Computed values

[DFT (r2SCAN)] Y2ZrP3 (space group I4/mmm, no. 139): lowest q = 0 optical phonon frequency ν_opt (minus sign if imaginary) = 106.4 cm^-1
[DFT (r2SCAN)] β-lead(IV) oxide (space group P4_2/mnm, no. 136), -2.4% (100) biaxial strain: lowest q = 0 optical phonon frequency ν_opt (minus sign if imaginary) = 89.92 cm^-1
[DFT-PBEsol] BaPdNiGa (space group R3m, no. 160): lowest q = 0 optical phonon frequency ν_opt (minus sign if imaginary) = 52.36 cm^-1, phonon-limited in-plane resistivity ρ_ab at 300 K = 20.29 uOhm cm, c-axis electron-phonon resistivity at 300 K = 87.66 uOhm cm, electron-phonon coupling constant λ = 0.469, electron mean free path at 300 K = 6.271 nm
[DFT (r2SCAN)] SrMgIn4Pd2 (space group Immm, no. 71): lowest q = 0 optical phonon frequency ν_opt (minus sign if imaginary) = 65.04 cm^-1
[DFT-PBEsol] Zr2CuH2 (space group I4/mmm, no. 139): lowest q = 0 optical phonon frequency ν_opt (minus sign if imaginary) = 129.3 cm^-1
[DFT-PBEsol] K2CdCl2Br2 (space group I4/mmm, no. 139): lowest q = 0 optical phonon frequency ν_opt (minus sign if imaginary) = 29.09 cm^-1, relative permittivity ε_r (electronic contribution, averaged over directions) = 3.088, directionally averaged long-wavelength refractive index = 1.757, linear birefringence (e-ray index minus o-ray index) = 0.008
[DFT (LDA)] full-Heusler VRu2Si, 2.5 GPa (remark: not the ground state): lowest q = 0 optical phonon frequency ν_opt (minus sign if imaginary) = 232.0 cm^-1
[DFT-PBEsol] chalcopyrite ZnGeSb2, +1.5% (001) biaxial strain: lowest q = 0 optical phonon frequency ν_opt (minus sign if imaginary) = 48.35 cm^-1
[DFT (r2SCAN)] Cu2HgSiSeS2Te (space group Cm): lowest q = 0 optical phonon frequency ν_opt (minus sign if imaginary) = 21.40 cm^-1
[hybrid DFT (HSE06)] La2Cu2Sn (space group Immm): lowest q = 0 optical phonon frequency ν_opt (minus sign if imaginary) = 76.99 cm^-1
[DFT-PBEsol] ordered Mg0.5Hg0.5Se (space group P-4m2, no. 115), +2.4% (001) biaxial strain: lowest q = 0 optical phonon frequency ν_opt (minus sign if imaginary) = 40.21 cm^-1, average lattice thermal conductivity at 300 K = 2.082 W/m·K, κ_L perpendicular to c at 300 K = 2.364 W/m·K, κ_ph ∥ c at 300 K = 1.517 W/m·K, directionally averaged lattice thermal conductivity at 300 K without isotope scattering = 2.101 W/m·K
[rev-vdW-DF2] LiBaP (space group P-6m2, no. 187): lowest q = 0 optical phonon frequency ν_opt (minus sign if imaginary) = 113.3 cm^-1
[r2SCAN+D3(BJ)-ATM] gamma-Ge3N4 (space group Fd-3m): lowest q = 0 optical phonon frequency ν_opt (minus sign if imaginary) = 156.3 cm^-1, relative permittivity ε_r (electronic contribution, averaged over directions) = 6.266, directionally averaged long-wavelength refractive index = 2.503, linear birefringence (e-ray index minus o-ray index) = 0.000 [measured: refractive index = 2.4 (Brillouin scattering combined with laser ultrasonics)]
[DFT (LDA)] CdAlBiS (space group R3m, no. 160): lowest q = 0 optical phonon frequency ν_opt (minus sign if imaginary) = 38.77 cm^-1
[DFT-PBEsol] wurtzite beryllia (space group P6_3mc, no. 186): lowest q = 0 optical phonon frequency ν_opt (minus sign if imaginary) = 323.7 cm^-1, average lattice thermal conductivity at 300 K = 370.4 W/m·K, κ_L perpendicular to c at 300 K = 372.1 W/m·K, κ_ph ∥ c at 300 K = 367.1 W/m·K, directionally averaged lattice thermal conductivity at 300 K without isotope scattering = 378.3 W/m·K [measured: thermal conductivity = 370 W/(m K) (300 K), thermal conductivity = 370 W/(m K) (bromellite, in the basal plane), thermal conductivity = 2.1 W/(cm K) (ceramic, 98% BeO)]
[DFT (r2SCAN)] AuAlTe2 (space group I-42d, no. 122), using the AuGaTe2 cell parameters: lowest q = 0 optical phonon frequency ν_opt (minus sign if imaginary) = 19.46 cm^-1
[SevenNet-0 (machine-learned potential)] Co2Ge2STe3 (space group R3m, no. 160): lowest q = 0 optical phonon frequency ν_opt (minus sign if imaginary) = 21.25 cm^-1
[DFT (r2SCAN)] Hf3TiCN3 (space group Pm-3m, no. 221): lowest q = 0 optical phonon frequency ν_opt (minus sign if imaginary) = 150.0 cm^-1
[PET-OMAD-S (machine-learned potential)] NbZr3C2N2 (space group Cmmm, no. 65): lowest q = 0 optical phonon frequency ν_opt (minus sign if imaginary) = 147.7 cm^-1
[rVV10] Mo2WSe6 (space group Cm, no. 8), 1.5 GPa: lowest q = 0 optical phonon frequency ν_opt (minus sign if imaginary) = 107.9 cm^-1
[SOGGA] CsLiPtF6 (space group P312): lowest q = 0 optical phonon frequency ν_opt (minus sign if imaginary) = 46.87 cm^-1
[DFT-PBEsol] SrMgAg2Zn2 (space group P-3m1, no. 164): lowest q = 0 optical phonon frequency ν_opt (minus sign if imaginary) = 63.33 cm^-1, phonon-limited in-plane resistivity ρ_ab at 300 K = 7.726 uOhm cm, c-axis electron-phonon resistivity at 300 K = 26.48 uOhm cm, electron-phonon coupling constant λ = 0.347, electron mean free path at 300 K = 12.40 nm
[DFT (r2SCAN)] scandium sesquisulfide (space group R-3, no. 148), 2 GPa: lowest q = 0 optical phonon frequency ν_opt (minus sign if imaginary) = 131.6 cm^-1, relative permittivity ε_r (electronic contribution, averaged over directions) = 7.106, directionally averaged long-wavelength refractive index = 2.666, linear birefringence (e-ray index minus o-ray index) = -0.120
[hybrid DFT (HSE06)] Sr3Al2As3P (space group C2), +2.4% uniaxial strain along [100], other dimensions held: lowest q = 0 optical phonon frequency ν_opt (minus sign if imaginary) = 55.87 cm^-1